First-principles data

When AsBa4OSb (No. 107) is calculated with r2SCAN+rVV10, the lattice thermal conductivity along the a axis at room temperature from the Boltzmann transport equation with r2SCAN is 0.92 W m⁻¹ K⁻¹, the κ_lat,b (300 K, BTE, r2SCAN) is 0.92 W m⁻¹ K⁻¹, the κ_L along c at room temperature (r2SCAN-BTE) is 0.63 W m⁻¹ K⁻¹, the Λ_50 at room temperature (phonon BTE, r2SCAN) is 10.8 nm, the Tr(κ_L)/3 of the isotopically pure material at room temperature (BTE, r2SCAN functional) is 0.83 W m⁻¹ K⁻¹ and the four-phonon scattering rate of heat-carrying phonons normalized to their total rate at room temperature (Boltzmann equation, r2SCAN functional) is 17.8 %.
We ran DFT-r2SCAN on ScVO2(SeO3)2 (P21/c) and found that its lattice thermal conductivity along the a axis at room temperature from the Boltzmann transport equation with r2SCAN is 1.70 W m⁻¹ K⁻¹, its κ_lat,b (300 K, BTE, r2SCAN) is 1.30 W m⁻¹ K⁻¹, its κ_L along c at room temperature (r2SCAN-BTE) is 1.32 W m⁻¹ K⁻¹, its Λ_50 at room temperature (phonon BTE, r2SCAN) is 15.7 nm, its Tr(κ_L)/3 of the isotopically pure material at room temperature (BTE, r2SCAN functional) is 1.45 W m⁻¹ K⁻¹ and its four-phonon scattering rate of heat-carrying phonons normalized to their total rate at room temperature (Boltzmann equation, r2SCAN functional) is 24.1 %.
We ran DFT-r2SCAN on scheelite-type CaMoO4 and found that its lattice thermal conductivity along the a axis at room temperature from the Boltzmann transport equation with r2SCAN is 3.58 W m⁻¹ K⁻¹, its κ_lat,b (300 K, BTE, r2SCAN) is 3.58 W m⁻¹ K⁻¹, its κ_L along c at room temperature (r2SCAN-BTE) is 3.29 W m⁻¹ K⁻¹, its Λ_50 at room temperature (phonon BTE, r2SCAN) is 12.4 nm, its Tr(κ_L)/3 of the isotopically pure material at room temperature (BTE, r2SCAN functional) is 3.52 W m⁻¹ K⁻¹ and its four-phonon scattering rate of heat-carrying phonons normalized to their total rate at room temperature (Boltzmann equation, r2SCAN functional) is 5.9 %. When it is measured, the thermal conductivity is 3.95 W/(m K) (in the basal plane, 295 K, quoted from Flournoy and Brixner 1965) and the thermal conductivity is 3.82 W/(m K) (along c, 295 K, quoted from Flournoy and Brixner 1965).
When K2PtSe2 (No. 71) is calculated with r2SCAN+rVV10, the lattice thermal conductivity along the a axis at room temperature from the Boltzmann transport equation with r2SCAN is 6.17 W m⁻¹ K⁻¹, the κ_lat,b (300 K, BTE, r2SCAN) is 1.68 W m⁻¹ K⁻¹, the κ_L along c at room temperature (r2SCAN-BTE) is 1.73 W m⁻¹ K⁻¹, the Λ_50 at room temperature (phonon BTE, r2SCAN) is 25.6 nm, the Tr(κ_L)/3 of the isotopically pure material at room temperature (BTE, r2SCAN functional) is 3.22 W m⁻¹ K⁻¹ and the four-phonon scattering rate of heat-carrying phonons normalized to their total rate at room temperature (Boltzmann equation, r2SCAN functional) is 10.4 %.
We ran DFT-r2SCAN on half-Heusler TiPtGe (F-43m) and found that its lattice thermal conductivity along the a axis at room temperature from the Boltzmann transport equation with r2SCAN is 27.06 W m⁻¹ K⁻¹, its κ_lat,b (300 K, BTE, r2SCAN) is 27.06 W m⁻¹ K⁻¹, its κ_L along c at room temperature (r2SCAN-BTE) is 27.06 W m⁻¹ K⁻¹, its Λ_50 at room temperature (phonon BTE, r2SCAN) is 168.0 nm, its Tr(κ_L)/3 of the isotopically pure material at room temperature (BTE, r2SCAN functional) is 27.96 W m⁻¹ K⁻¹ and its four-phonon scattering rate of heat-carrying phonons normalized to their total rate at room temperature (Boltzmann equation, r2SCAN functional) is 3.0 %.
We ran DFT-r2SCAN on Lu2O7Sn2 (No. 227) and found that its lattice thermal conductivity along the a axis at room temperature from the Boltzmann transport equation with r2SCAN is 2.27 W m⁻¹ K⁻¹, its κ_lat,b (300 K, BTE, r2SCAN) is 2.27 W m⁻¹ K⁻¹, its κ_L along c at room temperature (r2SCAN-BTE) is 2.27 W m⁻¹ K⁻¹, its Λ_50 at room temperature (phonon BTE, r2SCAN) is 12.4 nm, its Tr(κ_L)/3 of the isotopically pure material at room temperature (BTE, r2SCAN functional) is 2.28 W m⁻¹ K⁻¹ and its four-phonon scattering rate of heat-carrying phonons normalized to their total rate at room temperature (Boltzmann equation, r2SCAN functional) is 18.1 %.
We ran DFT-r2SCAN on rutile SnO2 (P42/mnm) and found that its lattice thermal conductivity along the a axis at room temperature from the Boltzmann transport equation with r2SCAN is 39.22 W m⁻¹ K⁻¹, its κ_lat,b (300 K, BTE, r2SCAN) is 39.22 W m⁻¹ K⁻¹, its κ_L along c at room temperature (r2SCAN-BTE) is 59.92 W m⁻¹ K⁻¹, its Λ_50 at room temperature (phonon BTE, r2SCAN) is 80.4 nm, its Tr(κ_L)/3 of the isotopically pure material at room temperature (BTE, r2SCAN functional) is 48.75 W m⁻¹ K⁻¹ and its four-phonon scattering rate of heat-carrying phonons normalized to their total rate at room temperature (Boltzmann equation, r2SCAN functional) is 3.8 %. When it is measured, the thermal conductivity is 55 W/(m K) (rutile, in the basal plane) and the thermal conductivity is 51.4 W/(m K) (tetragonal, single crystal, along c, 298 K, laser flash).
When Mg3S2Se (No. 9) is calculated with DFT-r2SCAN, the lattice thermal conductivity along the a axis at room temperature from the Boltzmann transport equation with r2SCAN is 14.30 W m⁻¹ K⁻¹, the κ_lat,b (300 K, BTE, r2SCAN) is 12.12 W m⁻¹ K⁻¹, the κ_L along c at room temperature (r2SCAN-BTE) is 14.34 W m⁻¹ K⁻¹, the Λ_50 at room temperature (phonon BTE, r2SCAN) is 105.2 nm, the Tr(κ_L)/3 of the isotopically pure material at room temperature (BTE, r2SCAN functional) is 14.10 W m⁻¹ K⁻¹ and the four-phonon scattering rate of heat-carrying phonons normalized to their total rate at room temperature (Boltzmann equation, r2SCAN functional) is 8.3 %.
When CuInMg2Se4 (No. 8) is calculated with r2SCAN+rVV10, the lattice thermal conductivity along the a axis at room temperature from the Boltzmann transport equation with r2SCAN is 3.96 W m⁻¹ K⁻¹, the κ_lat,b (300 K, BTE, r2SCAN) is 4.51 W m⁻¹ K⁻¹, the κ_L along c at room temperature (r2SCAN-BTE) is 3.47 W m⁻¹ K⁻¹, the Λ_50 at room temperature (phonon BTE, r2SCAN) is 60.8 nm, the Tr(κ_L)/3 of the isotopically pure material at room temperature (BTE, r2SCAN functional) is 4.03 W m⁻¹ K⁻¹ and the four-phonon scattering rate of heat-carrying phonons normalized to their total rate at room temperature (Boltzmann equation, r2SCAN functional) is 17.2 %.
When Ga2SSi (No. 122) is calculated with DFT-r2SCAN, the lattice thermal conductivity along the a axis at room temperature from the Boltzmann transport equation with r2SCAN is 12.85 W m⁻¹ K⁻¹, the κ_lat,b (300 K, BTE, r2SCAN) is 12.85 W m⁻¹ K⁻¹, the κ_L along c at room temperature (r2SCAN-BTE) is 13.38 W m⁻¹ K⁻¹, the Λ_50 at room temperature (phonon BTE, r2SCAN) is 178.0 nm, the Tr(κ_L)/3 of the isotopically pure material at room temperature (BTE, r2SCAN functional) is 13.22 W m⁻¹ K⁻¹ and the four-phonon scattering rate of heat-carrying phonons normalized to their total rate at room temperature (Boltzmann equation, r2SCAN functional) is 9.2 %.
When olivine-type Mn2S4Si (No. 62) is calculated with DFT-r2SCAN (remark: without scattering by spins), the lattice thermal conductivity along the a axis at room temperature from the Boltzmann transport equation with r2SCAN is 1.69 W m⁻¹ K⁻¹, the κ_lat,b (300 K, BTE, r2SCAN) is 2.42 W m⁻¹ K⁻¹, the κ_L along c at room temperature (r2SCAN-BTE) is 3.40 W m⁻¹ K⁻¹, the Tr(κ_L)/3 of the isotopically pure material at room temperature (BTE, r2SCAN functional) is 2.53 W m⁻¹ K⁻¹ and the lattice thermal conductivity along the most conductive direction at room temperature (BTE, r2SCAN) is 3.40 W m⁻¹ K⁻¹.
We ran DFT-r2SCAN on Ba2W2N5 (C2/m) (remark: without scattering by spins) and found that its lattice thermal conductivity along the a axis at room temperature from the Boltzmann transport equation with r2SCAN is 2.29 W m⁻¹ K⁻¹, its κ_lat,b (300 K, BTE, r2SCAN) is 2.78 W m⁻¹ K⁻¹, its κ_L along c at room temperature (r2SCAN-BTE) is 2.04 W m⁻¹ K⁻¹, its Tr(κ_L)/3 of the isotopically pure material at room temperature (BTE, r2SCAN functional) is 2.36 W m⁻¹ K⁻¹ and its lattice thermal conductivity along the most conductive direction at room temperature (BTE, r2SCAN) is 2.78 W m⁻¹ K⁻¹.
We ran DFT-r2SCAN on CrO6PdTi (No. 102) (remark: without scattering by spins) and found that its lattice thermal conductivity along the a axis at room temperature from the Boltzmann transport equation with r2SCAN is 6.05 W m⁻¹ K⁻¹, its κ_lat,b (300 K, BTE, r2SCAN) is 6.05 W m⁻¹ K⁻¹, its κ_L along c at room temperature (r2SCAN-BTE) is 4.83 W m⁻¹ K⁻¹, its Tr(κ_L)/3 of the isotopically pure material at room temperature (BTE, r2SCAN functional) is 5.68 W m⁻¹ K⁻¹ and its lattice thermal conductivity along the most conductive direction at room temperature (BTE, r2SCAN) is 6.05 W m⁻¹ K⁻¹.
We ran DFT-r2SCAN on Cu2ZnSiSe3S (Cm) and found that its lattice thermal conductivity along the a axis at room temperature from the Boltzmann transport equation with r2SCAN is 5.29 W m⁻¹ K⁻¹, its κ_lat,b (300 K, BTE, r2SCAN) is 5.22 W m⁻¹ K⁻¹, its κ_L along c at room temperature (r2SCAN-BTE) is 5.22 W m⁻¹ K⁻¹, its Λ_50 at room temperature (phonon BTE, r2SCAN) is 163.9 nm, its Tr(κ_L)/3 of the isotopically pure material at room temperature (BTE, r2SCAN functional) is 5.33 W m⁻¹ K⁻¹ and its four-phonon scattering rate of heat-carrying phonons normalized to their total rate at room temperature (Boltzmann equation, r2SCAN functional) is 11.3 %.
When Al4CO4 (No. 36) is calculated with DFT-r2SCAN, the lattice thermal conductivity along the a axis at room temperature from the Boltzmann transport equation with r2SCAN is 59.72 W m⁻¹ K⁻¹, the κ_lat,b (300 K, BTE, r2SCAN) is 37.01 W m⁻¹ K⁻¹, the κ_L along c at room temperature (r2SCAN-BTE) is 46.31 W m⁻¹ K⁻¹, the Λ_50 at room temperature (phonon BTE, r2SCAN) is 198.2 nm, the Tr(κ_L)/3 of the isotopically pure material at room temperature (BTE, r2SCAN functional) is 47.77 W m⁻¹ K⁻¹ and the four-phonon scattering rate of heat-carrying phonons normalized to their total rate at room temperature (Boltzmann equation, r2SCAN functional) is 3.3 %.
When BiO2 (C2/c) is calculated with DFT-r2SCAN, the lattice thermal conductivity along the a axis at room temperature from the Boltzmann transport equation with r2SCAN is 5.18 W m⁻¹ K⁻¹, the κ_lat,b (300 K, BTE, r2SCAN) is 4.14 W m⁻¹ K⁻¹, the κ_L along c at room temperature (r2SCAN-BTE) is 5.50 W m⁻¹ K⁻¹, the Λ_50 at room temperature (phonon BTE, r2SCAN) is 19.2 nm, the Tr(κ_L)/3 of the isotopically pure material at room temperature (BTE, r2SCAN functional) is 4.65 W m⁻¹ K⁻¹ and the four-phonon scattering rate of heat-carrying phonons normalized to their total rate at room temperature (Boltzmann equation, r2SCAN functional) is 9.3 %.